Calculated properties

1. WRe₃O₈ (P2): r²SCAN net spin moment 0.06 μ_B/atom
2. Na₂PdI₄ (P4/m): r²SCAN+rVV10 net spin moment 0.00 μ_B/atom
3. Cs₂SnI₂Br₄ (I4/mmm): HSEsol calculated lowest direct bandgap 1.70 eV, calculated band gap with SOC 1.50 eV, ρ_calc 4.63 g/cm^3, decomposition energy ΔEd (compound minus competing phases) 6 meV atom⁻¹; vs measured: Cs2SnI2Br4 (alloy, Fm-3m): optical gap = 1.63 eV (film, UV-vis-NIR absorption edge)
4. K₆BiH₂Br (Pmn2₁): a fit to the RPA's screening (on r²SCAN's bands) range-separation parameter 1.07 Å⁻¹